DFT results

compound	symmetry	theory	result	lab value
anduoite (RuAs2)	-	PBEsol	density 8.380 g/cm³; mean nearest-neighbor separation 2.434 angstrom; a-axis length 5.433 angstrom; unit-cell edge length b 6.171 angstrom; cell parameter along the c axis 2.966 angstrom; ⟨dNN⟩ (As site, 6-fold coordination) 2.633 angstrom	density 8.364 g/cm³ (loellingite, 298 K), a = 5.41, b = 6.17 Å (on the paper's own axes)
GeBiInSe4	I-4m2	PBEsol	E_form -0.3 eV per atom	-